First-principles data

According to DFT-r2SCAN, Na2BaGeO4 [I-42m] has a volume per atom of 14.8 A^3/atom.
At the DFT-r2SCAN level, the (021) face of Sc-Ga compound Sc₅Ga₃ [C2/m] shows a γ_surf of 1.45 J m⁻².
In the lab, BaHf0.5Ti0.5O3 (alloy, amorphous) shows an optical gap of 4.6 eV (film, spectroscopic ellipsometry). According to DFT-HSE06, Ba₂HfTiO₆ (barium hafnium titanium oxide) [Fm-3m] has a computed band gap of 3.99 eV.
According to DFT-r2SCAN, the (010) surface of Li6Y(BO3)3 [P21/c] has a γ_surf of 0.68 J m⁻².
According to Boltzmann equation in r2SCAN+rVV10, AgCd₂GaSe₄ (silver cadmium gallium selenide) [Cm] has an off-diagonal share of the lattice thermal conductivity at 300 K from r2SCAN Boltzmann transport of 13.00 %, an anisotropy factor κ_lat(max)/κ_lat(min) at T = 300 K from the BTE with the r2SCAN meta-GGA of 1.55, a lowest principal lattice thermal conductivity at 300 K from the phonon Boltzmann equation with r2SCAN force constants of 0.66 W/(m·K), a mean relative spectral width of the phonon modes at 300 K from Boltzmann transport theory at the r²SCAN level of 5.10 %, an orientation-averaged phonon thermal conductivity at 300 K from r²SCAN Boltzmann transport calculations of 0.83 W/(m·K) and an average κ_lat (r2SCAN+vdW, 300 K, grain size 20 nm) of 0.549 W/(m·K).
According to ensemble Monte Carlo (on r2SCAN's valleys corrected by HSE06), BaHfN₂ (barium hafnium nitride) [P4/nmm] has a (v_peak − vd(2E_peak))/v_peak for electrons of 31 %, a maximum of the electron velocity–field curve of 2.05 10⁷ cm/s, a field required for 90% of maximum electron velocity of 220 kV/cm, a Monte Carlo electron mobility along the field of 170 cm² V⁻¹ s⁻¹, a field strength at which the electron drift velocity vd peaks of 330 kV/cm and an average electron energy at 100 kV/cm of 0.058 eV.
According to r2SCAN+rVV10, Nd(HCO₂)(SO₄)·H₂O [P4₁] (remark: 4f moments left out) has a net magnetic moment μ of 0.00 Bohr magnetons per atom.
According to DFT-r2SCAN, Mn₂Co₃Si (manganese cobalt silicide) [Cmmm] has a computed band gap of 0.00 eV.
At the PBEsol+U, on the structure from r2SCAN+U level, Al1 Ca2 Fe1 O3 P1 [P4/nmm] shows a high-frequency relative permittivity of 9.89.
At the Meep, on r2SCAN+U with the gap of HSE06 level, Ca₂VO₃ (calcium vanadium oxide) [P-3m1] shows a wire-grid polarisation extinction ratio for 193 nm light of 10.3 dB and a WGP transmission T (λ = 193 nm) of 52 %.
When AgGaTe2 (I-42d) is measured, the band gap is 1.32 eV and the density is 6.05 g/cm³ (chalcopyrite, X-ray). According to HSEsol, AgGaTe2 [I-42d] has a computed minimum vertical gap between the valence and conduction bands of 1.21 eV, a theoretical density of 6.06 g/cm3 and an energy relative to the most stable decomposition products of -54 meV atom⁻¹.
According to DFT-HSE06, BaLaMgRuO6 [F-43m] has a computed band gap of 2.26 eV.
According to DFT-r2SCAN, Sr₄Nb₃O₁₀ (strontium niobium oxide) [Pbca] (wavelength: 633, thickness: 10) has a CIELAB a* of 63, a b* value of 19, a chroma C* of 66, a flat-surface absorptance averaged over the solar spectrum of 43 %, a T_vis (daylight, 10 nm thick film) of 95 % and a spectral bandwidth of optical hyperbolicity of 0.20 eV.
According to r2SCAN+rVV10, B2 N4 Sr3 [Pm-3m] has a volume per atom of 16.3 A^3/atom.
According to DFT-r2SCAN, the (10-14) face of ScInTe₂ (scandium indium telluride) [R-3m] has a γ_surf of 0.27 J m⁻².
According to r2SCAN+rVV10, AgZn₂InSe₄ (silver zinc indium selenide) [Pmn2₁] has a bulk modulus B0 of 60 GPa.